First-principles data

magnesium hafnate(0001) slab (space group R$\bar{3}$) | the study of adsorption in HSE06 (starting from r2SCAN's structures) | HSE06 ΔE$_{ads}$(F): 2.14 eV
Mg$_2$ZnS$_3$(010) slab (space group Cc) | band alignment (HSE06, as a correction to r2SCAN+rVV10) | lower of the HSE06 electron and hole injection barriers from GaAs: 0.92 eV | HSE06 hole injection barrier from GaAs at the lowest-energy surface: 1.79 eV | electron injection barrier from GaAs at the most stable face (HSE06): 0.92 eV
Al$_2$Se$_2$S (space group Imm2) | HSE06 hybrid DFT | theoretical bandgap energy: 3.3 eV
CsInF3 (space group Fm-3m) | r2SCAN meta-GGA | theoretical E$_g$ (direct): 3.71 eV
Hf$_2$TiO$_6$ (space group Pbcn) | r2SCAN+rVV10 | cell volume per atom: 11 Å³/atom
Ti2Rh5Al (space group Pbam) | DFT (PBEsol) | formation energy from the elements: -0.9 eV atom⁻¹
MgBeSe$_2$ (space group I$\bar{4}$2d) | r2SCAN+rVV10 | theoretical bandgap energy: 3.2 eV
Cd$_3$Te$_2$Se (space group Cc), antisite Te on the Cd sublattice | the study of a defect in HSE06 (with r2SCAN+rVV10's lattice and size correction) | HSE06 donor charge transition level below the conduction band minimum: 0.89 eV | HSE06 depth of the defect's deepest level from the nearer band edge: 0.58 eV
tri-α-PbO2-type zinc tantalate, Zn interstitial | r2SCAN, against HSE06's band edges | energy separation between the deepest defect level and the nearest band edge: 0.37 eV
MgSiAsP (space group I2$_1$2$_1$2$_1$) | a search for surface states (r2SCAN) (remark: may differ on a face or cut of like energy) | theoretical extension of empty surface states into the gap from the conduction band edge: 0.34 eV | theoretical intrusion of filled surface bands into the bulk gap: 0.07 eV | theoretical total extent of surface states into the band gap: 0.41 eV
LiMn$_3$O$_6$ (space group I4$_1$/amd) | r2SCAN meta-GGA | density: 4.36 g/cm³ | E$_{hull}$ (compound itself excluded from the hull): 29 meV/atom | cohesive energy per atom: 4.92 eV atom⁻¹
Cd2SiTe4 (space group I-42m), neutral Te vacancy, Te-rich | r2SCAN meta-GGA | energy of formation: 2.0 eV
In$_2$Ga$_4$O$_9$ (space group C2/m) | r2SCAN meta-GGA | cell volume per atom: 12 Å³/atom
calcium diantimonide (space group P2$_1$/m) | HSE06 hybrid DFT | theoretical bandgap energy: 0.0 eV [observed: band gap 0 eV (a metal, no gap)]
Ag$_3$InSb$_2$ (space group Cmcm) | r2SCAN+rVV10 | formation energy from the elements: 0.1 eV atom⁻¹
Ca2AgGa7 (space group P-4m2), element: Ga | r2SCAN meta-GGA | average screening contribution to the Ga 2p3/2 shift: 0.00 eV
Ga7Al24CrN32 (space group Cm) | r2SCAN meta-GGA | bulk modulus: 207 GPa
W$_3$B(131) slab (space group Cmcm) | r2SCAN meta-GGA | surface energy σ: 3.3 J/m²
HfGeTe$_3$(001) slab (space group Pnma) | r2SCAN+rVV10 | ionization potential (IP): 4.8 eV
monoclinic strontium orthosilicate | HSE06 hybrid DFT | theoretical E$_g$ (direct): 6.35 eV | density: 4.51 g/cm³ | E$_{hull}$ (compound itself excluded from the hull): -51 meV/atom [observed: Sr2SiO4 (phase not stated): density 4.5 g/cm³]
tantalum(11$\bar{2}$0) slab (space group P6$_3$/mmc) | r2SCAN meta-GGA | surface energy σ: 2.6 J/m² [observed: Ta (bcc, Im-3m): mean surface energy 2.8 J/m²]
CaHfSb$_2$ (space group R$\bar{3}$m) | r2SCAN+rVV10 | average energy of a set of vacancies: 2.49 eV
Nb$_2$Au$_3$ (space group I4/mmm) | r2SCAN meta-GGA | cell volume per atom: 18 Å³/atom
CaZn$_3$ (space group Cmcm) | r2SCAN meta-GGA | density: 5.04 g/cm³ | cohesive energy per atom: 1.89 eV atom⁻¹ | density of states at the Fermi energy: 0.472 per eV per atom
zinc-blende thallium phosphide | r2SCAN meta-GGA | magnetization M: 0.0 μB per atom
Hf2TiN3 (space group P-3m1) | r2SCAN meta-GGA | bulk modulus: 275 GPa
Mn3Pd7 (space group C2/m) | r2SCAN meta-GGA | density: 10.17 g/cm³ | E$_{hull}$ (compound itself excluded from the hull): 8 meV/atom | cohesive energy per atom: 4.25 eV atom⁻¹ | density of states at the Fermi energy: 0.51 per eV per atom
Ti$_2$InN MAX phase | r2SCAN meta-GGA | ω$_{max}$(Γ) without LO-TO splitting: 575 cm^-1
Y$_4$ZrN$_5$ (space group I4/m) | r2SCAN meta-GGA | bulk modulus: 187 GPa
Bi$_3$ScS$_6$(11$\bar{2}$0) slab (space group R$\bar{3}$) | r2SCAN+rVV10 | surface energy σ: 0.4 J/m²
CoTi15S32 (space group R3m) | r2SCAN meta-GGA | rigidity modulus: 30 GPa | Young's modulus E: 75 GPa
Ba$_5$Co$_4$MnO$_{14}$ (space group P2$_1$) | r2SCAN+U | rigidity modulus: 54 GPa | Young's modulus E: 140 GPa